Calculated properties

| formula | symmetry | case | expt. | theory | result |
|---|---|---|---|---|---|
| Li₄Sn | I4/m | - | - | r2SCAN+rVV10 | mean surface energy of the equilibrium shape 0.59 J/m²; share of the equilibrium shape on its main form of face 53 %; flatness of the equilibrium shape 1.03; elongation of the equilibrium shape 1; sphericity of the equilibrium shape 0.91; formation energy of a 5 nm particle -0.292 eV per atom |
| Cs₂C₁₄Te₃ | P1̄ | (001) slab | - | r2SCAN+rVV10 | surface energy 0.18 J/m2 |
| Zr9C4O2 | P-3c1 | - | - | DFT-r2SCAN | shear modulus 85 GPa; Young's modulus 220 GPa |
| Cs₂MgBr₂Cl₂ | I4/mmm | - | - | DFT-r2SCAN | bulk modulus 18 GPa |
| Cs7Zn12InSe16 | Cm | - | - | DFT-HSE06 | formation energy -1.01 eV/atom |
| ZnAl₈As₆Se₄ | C222 | Be-for-Al substitution | - | the study of a defect (r2SCAN+rVV10, against HSE06's band edges, with one trapped carrier's self-interaction removed) | defect's formation energy in mid-gap, under the growth that favours it 0.66 eV |
| Zn₃BeTe₄ | Pmn2₁ | - | - | r2SCAN+rVV10 | density 5.58 g/cm³; energy above competing phases 16 meV/atom |
| RuOs₃P₈ | P2/m | - | - | DFT-r2SCAN | formation energy -0.63 eV/atom |
| Tl₂UCl₅ | Pnma | - | - | r2SCAN+rVV10 | formation energy -1.81 eV/atom |
| Mn₂Fe₂Rh₅Hg₃ | Pmmm | - | - | DFT-r2SCAN | formation energy -0.21 eV/atom |
| NiIr | Pnma | (011) slab | - | DFT-r2SCAN | surface energy 2.32 J/m2 |
| Na₂HfMoO₆ | P2₁/c | - | - | DFT-r2SCAN | formation energy -2.64 eV/atom |
| Cs₂MgAlGe₂ | P4̄m2 | - | - | DFT-r2SCAN | shear modulus 12 GPa; Young's modulus 27 GPa |
| RbDyS₂ | R3̄m | - | - | r2SCAN+rVV10 | bulk modulus 50 GPa |
| LuY₄Co₄Al₃ | Cmcm | (001) slab | - | DFT-r2SCAN | work function 3.08 eV |
| Ni₈RhGa | Cmmm | - | - | DFT-r2SCAN | density 9.53 g/cm³; energy above competing phases 43 meV/atom; cohesive energy 4.66 eV/atom; states at Fermi level 0.84 per eV per atom |
| Zr₂N₂Po | P2₁/m | temperature: 300, doping: 20 | - | DFT-r2SCAN | complexity factor with 10²⁰ electrons per cm³ at 300 K 4.7; ratio of the best axis's peak power factor with electrons at 300 K to the worst axis's at that doping 5.5; complexity factor with 10²⁰ holes per cm³ at 300 K 1.9; ratio of the best axis's peak power factor with holes at 300 K to the worst axis's at that doping 23.2; two-signed Seebeck coefficient at 300 K -45 μV/K |
| CsCuMgTe₂ | Cmme | - | - | DFT-r2SCAN | volume 32.0 Å³/atom |
| TiZn2Al | P4/mmm | - | - | DFT-r2SCAN | shear modulus 81 GPa; Young's modulus 198 GPa |
| MgNi₄Th₆N₁₁ | Immm | - | - | r2SCAN+rVV10 | calculated band gap 0.00 eV |
| Zn₂TaN₃ | Cmc2₁ | - | Zn2TaN3 (alloy, P63mc): band gap 2.4 eV (film, UV-Vis absorption) | DD-r2SCANH with spin-orbit coupling | calculated band gap 3.76 eV |
| Zr₇Sn₂C₆ | P3̄m1 | - | - | DFT-r2SCAN | formation energy -0.88 eV/atom |
| CsGdOs₄Si₂As₂ | P4/mmm | - | - | DFT-r2SCAN | shear modulus 47 GPa; Young's modulus 116 GPa |
| Y₂Mg₃N₄ | P6₃/mmc | - | - | DFT-r2SCAN | volume 13.5 Å³/atom |
| MgSbTe₂I | R3̄m | - | - | rev-vdW-DF2 | formation energy -0.54 eV/atom |
| ZrSn₃O₈ | P2₁2₁2 | - | - | a learned potential, on slabs that it relaxed and DFT didn't | mean surface energy of the equilibrium shape, from slabs that a learned potential relaxed and DFT didn't 1.70 J/m²; share of the equilibrium shape on its main form of face, from slabs that a learned potential relaxed and DFT didn't 48 %; flatness of the equilibrium shape, from slabs that a learned potential relaxed and DFT didn't 1.12; elongation of the equilibrium shape, from slabs that a learned potential relaxed and DFT didn't 1.01; sphericity of the equilibrium shape, from slabs that a learned potential relaxed and DFT didn't 0.94 |
| Mg₂CdB₃₀C₆N₂₄ | P3̄ | - | - | DFT-HSE06 | calculated least direct gap 2.16 eV; calculated band gap with spin-orbit coupling 1.83 eV |
| La₂MgAl₂O₇ | P4̄2₁m | (201) slab | - | DFT-r2SCAN | ionization potential 5.65 eV |
| KLa4In2N3 | R-3m | - | - | DFT-PBEsol | volume 24.1 Å³/atom |
| LiBaMgGaSiN₄ | I4̄ | - | - | r2SCAN+rVV10 | shear modulus 70 GPa; Young's modulus 177 GPa |
| SnGeS₄ | Pban | - | - | DFT-HSE06 | calculated band gap 2.10 eV |
| Ni₃Al₄O₉ | P1̄ | (001) slab | - | DFT-r2SCAN | ionization potential 5.07 eV |